First-principles data

When InAgRb2Cl6 double perovskite in Fm-3m (same cell size and shape as Cs2AgInCl6) is calculated with DFT-PBEsol, the frequency of the lowest Γ-point optical mode (negative values denote imaginary frequencies) is -41.62 cm-1 and the signed birefringence (nε − nω) is 0.000. When LiCs2AsBr6 in P4/mmm is calculated with SevenNet-0 (machine-learned potential), the frequency of the lowest Γ-point optical mode (negative values denote imaginary frequencies) is -136.9 cm-1. When SnHfO4 in Cmmm is calculated with CHGNet 0.3.0 (machine-learned potential), the frequency of the lowest Γ-point optical mode (negative values denote imaginary frequencies) is 94.71 cm-1. When InAl2As3 in P3m1 (+2.4% uniaxial strain along [0001], other dimensions held) is calculated with SevenNet-l3i5 (machine-learned potential), the frequency of the lowest Γ-point optical mode (negative values denote imaginary frequencies) is 52.60 cm-1. When ordered Ta0.5Nb0.5C in P-6m2 is calculated with optB88-vdW, the frequency of the lowest Γ-point optical mode (negative values denote imaginary frequencies) is 110.9 cm-1. We ran DFT-PBE on Cu2Sc in I4/mmm and found that its frequency of the lowest Γ-point optical mode (negative values denote imaginary frequencies) is 150.7 cm-1. We ran DFT (LDA) on a nanosheet of antimony(III) iodide (+0.8% equibiaxial in-plane strain) and found that its frequency of the lowest Γ-point optical mode (negative values denote imaginary frequencies) is 29.65 cm-1. When barium monoxide in P4/nmm (same cell size and shape as PbO) is calculated with DFT (LDA), the frequency of the lowest Γ-point optical mode (negative values denote imaginary frequencies) is 126.1 cm-1. We ran PBE+D3 on trigonal tellurium (at 2 GPa) and found that its frequency of the lowest Γ-point optical mode (negative values denote imaginary frequencies) is 77.96 cm-1. When ordered K0.5Rb0.5Au in Fm-3m is calculated with PBEsol+D3, the frequency of the lowest Γ-point optical mode (negative values denote imaginary frequencies) is 54.06 cm-1. We ran PET-OMat-S (machine-learned potential) on ScBi2AlO6 in R3 and found that its frequency of the lowest Γ-point optical mode (negative values denote imaginary frequencies) is 79.27 cm-1. When ordered AlP0.6As0.4 in I-4m2 is calculated with PET-MAD-S 1.6 (machine-learned potential), the frequency of the lowest Γ-point optical mode (negative values denote imaginary frequencies) is 81.31 cm-1. We ran optB88-vdW on AlIrRuTi in P4mm (at 9 GPa) and found that its frequency of the lowest Γ-point optical mode (negative values denote imaginary frequencies) is 143.7 cm-1. We ran CHGNet 0.3.0 (machine-learned potential) on Al2FeLa3O9 in P4/mmm and found that its frequency of the lowest Γ-point optical mode (negative values denote imaginary frequencies) is -96.95 cm-1. When BiLiTeO6 in Imma is calculated with PET-MAD-S 1.6+D3(BJ) (machine-learned potential), the frequency of the lowest Γ-point optical mode (negative values denote imaginary frequencies) is -218.4 cm-1. When GaLaBaO4 in I4mm (-3% [001] uniaxial strain) is calculated with DFT-PBE, the frequency of the lowest Γ-point optical mode (negative values denote imaginary frequencies) is 48.30 cm-1, the average high-frequency dielectric constant is 4.785, the long-wavelength refractive index n∞ averaged over polarisation directions is 2.188 and the signed birefringence (nε − nω) is 0.084. We ran DFT-PBEsol on tantalum mononitride in P6_3/mmc ((0001) plane strained biaxially by -3%) and found that its frequency of the lowest Γ-point optical mode (negative values denote imaginary frequencies) is 156.9 cm-1. We ran PBE+U on ZnCdMg2O4 in P3m1 and found that its frequency of the lowest Γ-point optical mode (negative values denote imaginary frequencies) is 56.08 cm-1. We ran EAM (force field) on Co2PdPt in C2/m and found that its frequency of the lowest Γ-point optical mode (negative values denote imaginary frequencies) is 110.0 cm-1. We ran DFT-PBEsol on ordered Cd0.5Mg0.5Te in P3m1 and found that its frequency of the lowest Γ-point optical mode (negative values denote imaginary frequencies) is 31.18 cm-1. We ran PBE+D3(BJ) on SnTiTe4 in P2/m and found that its frequency of the lowest Γ-point optical mode (negative values denote imaginary frequencies) is 45.85 cm-1. When B2 CoFe in Pm-3m (-2% uniaxial strain along [110]) is calculated with DFT-PBE, the frequency of the lowest Γ-point optical mode (negative values denote imaginary frequencies) is 236.0 cm-1. When ordered Ga0.5Al0.5N in P3m1 is calculated with DFT-PBEsol, the frequency of the lowest Γ-point optical mode (negative values denote imaginary frequencies) is 181.3 cm-1, the average high-frequency dielectric constant is 5.127, the long-wavelength refractive index n∞ averaged over polarisation directions is 2.264 and the signed birefringence (nε − nω) is 0.037. When Ga0.5Al0.5N (alloy, P63mc) is measured, the electronic permittivity is 4.4 (film, in the basal plane, infrared ellipsometry). We ran DFT-PBEsol on ordered MgS0.5Se0.5 in P6_3mc and found that its frequency of the lowest Γ-point optical mode (negative values denote imaginary frequencies) is 42.05 cm-1. We ran PET-OMAD-S (machine-learned potential) on MgZnO2 in Cmmm (-0.8% biaxial strain in the (001) plane) and found that its frequency of the lowest Γ-point optical mode (negative values denote imaginary frequencies) is 64.89 cm-1. When ZnPdW6 in P4/mmm is calculated with PET-OMAD-S (machine-learned potential), the frequency of the lowest Γ-point optical mode (negative values denote imaginary frequencies) is 111.6 cm-1. We ran DFT-PBE on yttrium monoaluminate in R-3c and found that its frequency of the lowest Γ-point optical mode (negative values denote imaginary frequencies) is 17.24 cm-1. When α-GeTe in R3m is calculated with PET-MAD-S 1.6 (machine-learned potential), the frequency of the lowest Γ-point optical mode (negative values denote imaginary frequencies) is 111.8 cm-1. When AlGa2PAs2 in P3m1 ((11-20) plane strained biaxially by +1.5%) is calculated with DFT-PBEsol, the frequency of the lowest Γ-point optical mode (negative values denote imaginary frequencies) is 56.41 cm-1. When Mg7ZnO8 in P2/m (-3% biaxial strain in the (010) plane) is calculated with DFT-PBE, the frequency of the lowest Γ-point optical mode (negative values denote imaginary frequencies) is 136.4 cm-1, the average high-frequency dielectric constant is 3.317 and the long-wavelength refractive index n∞ averaged over polarisation directions is 1.821. We ran GFN1-xTB (tight binding) on Ga7P5As2 in R3m and found that its frequency of the lowest Γ-point optical mode (negative values denote imaginary frequencies) is 34.53 cm-1. We ran rigid-ion Morse (force field) on SnTiSrBaO6 in Pmmm (at 5 GPa) and found that its frequency of the lowest Γ-point optical mode (negative values denote imaginary frequencies) is 110.3 cm-1.